Volume, by material and method

### Cu7Cd4As (Pnnm)
| source | value | notes |
|---|---|---|
| expt. | 14.93 Å³/atom | 293 K, diffraction |
| r2SCAN | 14.81 Å³/atom | calculated |

### C16H8F4I2N2O2 (P-1)
| source | value | notes |
|---|---|---|
| expt. | 12.67 Å³/atom | 90 K, diffraction |
| r2SCAN+D4 | 12.67 Å³/atom | calculated |
| r2SCAN+rVV10 | 12.35 Å³/atom | calculated |
| r2SCAN+D3(BJ) | 12.6 Å³/atom | calculated |
| rVV10 | 12.48 Å³/atom | calculated |
| HSE06+D3 | 12.94 Å³/atom | calculated |

### Fe2O(BO3) warwickite (P21/c)
| source | value | notes |
|---|---|---|
| expt. | 9.83 Å³/atom | diffraction |
| r2SCAN+U | 9.96 Å³/atom | calculated |
| r2SCAN+U+rVV10 | 9.87 Å³/atom | calculated |

### CuFeOS (P4/nmm)
| source | value | notes |
|---|---|---|
| expt. | 15.78 Å³/atom | 296 K, diffraction |
| rev-vdW-DF2 | 13.93 Å³/atom | calculated |

### ZrHg3 (Pm-3m)
| source | value | notes |
|---|---|---|
| expt. | 20.79 Å³/atom | diffraction |
| PBE | 22.03 Å³/atom | calculated |
| MACE-MPA-0 (machine-learned potential) | 22.11 Å³/atom | calculated |
| WC | 21.01 Å³/atom | calculated |
| LDA | 20.17 Å³/atom | calculated |
| PBEsol | 20.87 Å³/atom | calculated |
| r2SCAN | 21.41 Å³/atom | calculated |
| r2SCAN+rVV10 | 21.03 Å³/atom | calculated |
| PET-OMat-S (machine-learned potential) | 22.06 Å³/atom | calculated |

### UO2Br2·3H2O (P21/c)
| source | value | notes |
|---|---|---|
| expt. | 14.55 Å³/atom | 193 K, diffraction |
| r2SCAN+rVV10 | 13.9 Å³/atom | calculated |

### ErZn5 (P63/mmc)
| source | value | notes |
|---|---|---|
| expt. | 17.28 Å³/atom | diffraction |
| r2SCAN | 16.36 Å³/atom | calculated |

### KNaSO4 (P3m1)
| source | value | notes |
|---|---|---|
| expt. | 13.96 Å³/atom | diffraction |
| r2SCAN+rVV10 | 13.46 Å³/atom | calculated |
| HSE06 | 14.23 Å³/atom | calculated |
| r2SCAN | 13.79 Å³/atom | calculated |

### L12 Mn3Pt (Pm-3m)
| source | value | notes |
|---|---|---|
| expt. | 14.08 Å³/atom | diffraction |
| mBEEF | 15.25 Å³/atom | calculated |
| r2SCAN | 15.22 Å³/atom | calculated |
| HSE06 | 16.21 Å³/atom | calculated |
| PBEsol | 11.59 Å³/atom | calculated |
| PBE | 12.89 Å³/atom | calculated |

### Ce2Ni5Zn2 (R-3m)
| source | value | notes |
|---|---|---|
| expt. | 14.42 Å³/atom | 293 K, diffraction |
| r2SCAN | 14.86 Å³/atom | calculated |
| PBE | 15.26 Å³/atom | calculated |

### rock-salt CsH
| source | value | notes |
|---|---|---|
| expt. | 32.40 Å³/atom | diffraction |
| r2SCAN | 32.48 Å³/atom | calculated |
| BEEF-vdW | 34.69 Å³/atom | calculated |
| LDA | 28.3 Å³/atom | calculated |
| PET-OMAD-S (machine-learned potential) | 30.56 Å³/atom | calculated |
| PBE | 33.29 Å³/atom | calculated |
| PET-OMat-S (machine-learned potential) | 33.47 Å³/atom | calculated |
| PBE0 | 32.72 Å³/atom | calculated |
| AFQMC on the volume (with the RPA's size correction and r2SCAN+rVV10's curve) | 31.3 Å³/atom | calculated |

### C30H36Br2N2O4 (P-1)
| source | value | notes |
|---|---|---|
| expt. | 9.52 Å³/atom | 153 K, diffraction |
| SevenNet-0+D3(BJ) (machine-learned potential) | 9.035 Å³/atom | calculated |
| rVV10 | 9.156 Å³/atom | calculated |
| LDA | 8.451 Å³/atom | calculated |
| r2SCAN+D3(BJ) | 9.213 Å³/atom | calculated |
| r2SCAN+rVV10 | 9.12 Å³/atom | calculated |
| PET-OMAD-S+D3(BJ) (machine-learned potential) | 8.907 Å³/atom | calculated |
| r2SCAN+D4 | 9.292 Å³/atom | calculated |
| HSE06+D3 | 9.351 Å³/atom | calculated |

### SmP5O14 (P21/c)
| source | value | notes |
|---|---|---|
| expt. | 12.71 Å³/atom | diffraction |
| r2SCAN | 12.75 Å³/atom | calculated |

### diamond (C)
| source | value | notes |
|---|---|---|
| expt. | 5.67 Å³/atom | 283 K, diffraction |
| expt. | 5.67 Å³/atom | diffraction |
| expt. | 5.67 Å³/atom | 303 K, diffraction |
| expt. | 5.67 Å³/atom | 313 K, diffraction |
| LDA | 5.517 Å³/atom | calculated |
| r2SCAN | 5.641 Å³/atom | calculated |
| Tersoff (force field) | 5.667 Å³/atom | calculated |
| PBE0 | 5.57 Å³/atom | calculated |
| PBE | 5.697 Å³/atom | calculated |
| r2SCAN+D4 | 5.61 Å³/atom | calculated |
| HSE06 | 5.57 Å³/atom | calculated |
| revPBE | 5.74 Å³/atom | calculated |

### Cs4K2CuSi2O8 (P42/mnm)
| source | value | notes |
|---|---|---|
| expt. | 19.41 Å³/atom | diffraction |
| r2SCAN+U | 19.68 Å³/atom | calculated |
| r2SCAN | 19.67 Å³/atom | calculated |

### C4H10CuN2O4 (C2/m)
| source | value | notes |
|---|---|---|
| expt. | 8.67 Å³/atom | 293 K, diffraction |
| r2SCAN+rVV10 | 8.17 Å³/atom | calculated |